Calculated properties

compound, symmetry, method, volume [Å³/atom], experiment
LiBGeO4, "I-4, no. 82", PBEsol+D3(BJ), 10.0, volume 9.99 Å³/atom (diffraction)
Rb2AlF6, "P-3m1, no. 164", DFT (LDA), 14.0, -
Zn6HfO8, Fm-3m, DFT (r2SCAN), 10.7, -
FeCd2Ag, "P4/mmm, no. 123", DFT-PBEsol, 16.6, -